DFT results

compound, space group, system, functional, result, measured
Cu2CoBr4, "I-42m, tetragonal", -, MACE-MPA-0 (machine-learned potential), average volume per atom 26.3 Å³ per atom, -
Mo2V2S7Se, P3m1, "neutral Mo-on-V antisite (next to 6 S), 36-atom cell, from the pure elements", rVV10, energy of formation 0.26 eV, -
Mg2PdSn2, "I41/amd, tetragonal", "(001) slab, 19.6 Å film", N12, computed band gap E_g 0.00 eV, -
Pb4Ti2ZrSnO12, "Fmm2, orthorhombic", -, hybrid DFT (HSE06), theoretical density 8.185 g/cm³; average nearest-neighbour interatomic distance 2.031 Å; unit-cell parameter a 8.028 Å; lattice parameter b 15.93 Å; unit-cell edge length c 8.418 Å; average bond length from Sn to its 6 closest atoms 2.059 Å, -
NiCu5Al4, "Cm, monoclinic", "neutral aluminum vacancy defect (Vac_Al) (next to 2 Al, 8 Cu and 1 Ni), 30-atom cell", DFT-PBEsol, DOS within ~0.4 eV of E_F 0.346 states/eV per atom, -
MgAg5Ga6, "C2/m, monoclinic", -, DFT (r2SCAN), min. internuclear distance 2.766 Å, -
alpha-SnSe, "Pnma, orthorhombic", "free-standing 2D crystal, 3 layers", MS2, ionization potential 4.54 eV, "SnSe (orthorhombic (GeS-type, Pnma)): ionisation energy = 4.92 eV ((100) face, XPS secondary cut-off)"
TiNbNi2Zn2, -, "(10-10)-oriented film, about 15 Å thick, with Pt for the outermost Ni", hybrid DFT (HSE06), computed band gap E_g 0.00 eV, -
HgB2SnO6, R-3, -, DFT (r2SCAN), E_f -1.95 eV/atom, -
ScAlO3, "P21/m, monoclinic", -, MACE-MPA-0 (machine-learned potential), average volume per atom 12.2 Å³ per atom, "ScAlO3 (Pnma): volume = 9.30 Å³/atom (293 K, diffraction)"
ordered LiCl0.75Br0.25, "Pm-3m, cubic", "magnesium replacing lithium (Mg_Li) (next to 6 Cl), 1 in 32", hybrid DFT (HSE06), computed largest gap near E_F 5.288 eV; computed energy separation between the highest filled and lowest empty states 1.282 eV; net spin magnetic moment per cell 1 Bohr magnetons; largest single-site spin moment (m_max) 0.210 Bohr magnetons, -
AuSn5Sb4, "I4/mmm, tetragonal", -, DFT-PBEsol, compression modulus 62 GPa, -
Zr6AlO, R-3, "(11-20) surface, 4.2 Å film", hybrid DFT (HSE06), DOS within ~0.2 eV of E_F 0.811 states/eV per atom, -
ordered Ba0.5Sr0.5Ga2O4, "Imm2, orthorhombic", -, DFT (r2SCAN), unit-cell parameter a 8.447 Å; lattice parameter b 9.283 Å; unit-cell edge length c 5.237 Å, -
Ag7AuCuSn2, "Cm, monoclinic", -, DFT (r2SCAN), theoretical density 10.61 g/cm³; average nearest-neighbour interatomic distance 2.871 Å; unit-cell parameter a 14.88 Å; lattice parameter b 4.157 Å; unit-cell edge length c 6.634 Å; lattice angle β of the conventional cell 107.0 deg, -
K2PdNiH6, "P-3m1, trigonal", -, DFT (LDA), DOS within ~0.4 eV of E_F 0.102 states/eV per atom, -
GaAl3As2P2, Pm, -, DFT-PBEsol, compression modulus 79 GPa, -
Ca2AuGa, "P4/mmm, tetragonal", "(110) slab, 10.1 Å film", DFT-PBEsol, DOS within ~0.2 eV of E_F 0.610 states/eV per atom, -
Nb2Rh, I4/mcm, "(100) surface, 6.2 Å film", r2SCAN+SOC, WF 3.75 eV, -
CrIn2S4, "Imma, orthorhombic", -, DFT-PBEsol, average volume per atom 21.1 Å³ per atom, -
KTiPSe5, "C2/m, monoclinic", -, hybrid DFT (HSE06), unit-cell parameter a 18.87 Å; lattice parameter b 7.424 Å; unit-cell edge length c 6.899 Å; theoretical density 3.564 g/cm³; average nearest-neighbour interatomic distance 2.405 Å; lattice angle β of the conventional cell 98.51 deg, -
MnPd5Bi, "P4/mmm, tetragonal", "neutral antisite manganese on the bismuth sublattice (Mn_Bi), 28-atom cell, from the pure elements", DFT-PBEsol, energy of formation 1.85 eV, -
Zr3Ti2Ag, "P4/mmm, tetragonal", "(110) slab, 6.5 Å film", EAM (force field), specific surface energy 1.46 J m-2, -
Nb2Sn3S7Se3, "Cm, monoclinic", "free-standing 2D crystal, 1 layer", HISS, computed minimum vertical band gap 0.665 eV, -